Formula & Space group & measured & Theory & Incompressibility [GPa] \\
\hline
ScHf4Ir3Pt2Sn2Bi2Te & Imm2, orthorhombic & - & r²SCAN & 145 \\
Sr3Sc2Si3O12 & Ia-3d, cubic & - & r²SCAN & 140 \\
LiRu7Rh4 & P3m1, trigonal & - & r²SCAN & 238 \\
Th4C3As & R-3m, rhombohedral & - & PBEsol & 128 \\
LiCuPo & F-43m, cubic & - & r²SCAN & 50 \\
CdZnTeSe & R3m & - & r²SCAN & 50 \\
SrV4O9 & P4/n, tetragonal & - & r2SCAN+U & 55 \\
germanium monotelluride (GeTe) & Pnma, orthorhombic & GeTe (R3m): bulk modulus = 36.7 GPa (resonant ultrasound spectroscopy at room temperature) & r2SCAN+D4 & 23 \\
Mg7NiO8 & R-3m, rhombohedral & - & r2SCAN+U & 172 \\
SrMg(TeO3)2 & P21/c & - & r²SCAN & 56 \\
LaSnBi & Cmcm, orthorhombic & - & r²SCAN & 54 \\
MnIrSn & F-43m, cubic & - & r²SCAN & 132 \\
Fe3O5 & C2/c, monoclinic & - & r2SCAN+U & 186 \\
Ni2AlB2 & Cmmm, orthorhombic & - & r²SCAN & 210 \\
TlInO2 & R-3m, rhombohedral & - & r2SCAN+rVV10 & 111 \\
YCu2Si2 & I4/mmm, tetragonal & - & PBEsol & 129 \\